DFT results

When In₄GaAs₅ in I-4 is calculated with DFT (PBEsol) (remark: without LO-TO splitting), the highest Γ-point phonon frequency is 240 cm⁻¹. Experimentally, In0.8Ga0.2As (alloy, F-43m) has a highest zone-centre phonon of 250 cm⁻¹ (far-infrared reflectivity). We ran DFT (r2SCAN) on Zr₂Ga in I4/mcm (remark: without LO-TO splitting) and found that its highest Γ-point phonon frequency is 229 cm⁻¹.